How well do first-principles methods describe Cu3Ga2(SeO3)6 (P21/c)?

Volume: measured: 13.08 Å³/atom (293 K, diffraction) | calculated: r²SCAN 13.12 Å³/atom; r2SCAN+U 13.15 Å³/atom